Calculated properties

1. Ba2OTe [P4/nmm]: HSE06 average volume per atom 32 Å3/atom [experiment: volume = 31.49 Å³/atom (200 K, diffraction)]
2. tetragonal Mn2 Pd1 Ti3 [P4/mmm]: PBEsol average volume per atom 13 Å3/atom
3. rhombohedral Fe1 O6 Pb2 Zn1 [R3]: PBEsol DOS within ~0.2 eV of EF 0.234 states/eV per atom, spin polarisation in the vicinity of the Fermi level -52.15 %, largest local magnetic moment (spin contribution) 3.649 Bohr magnetons
4. Pd6SbTe2 [I4mm], +1% biaxial strain in the (001) plane, other dimensions held: PBEsol+DMFT maximum long-time d-shell magnetic moment in the paramagnetic phase 0.023 Bohr magnetons, instantaneous d-shell moment (maximum over sites) 0.723 Bohr magnetons, mass enhancement m*/m 1.040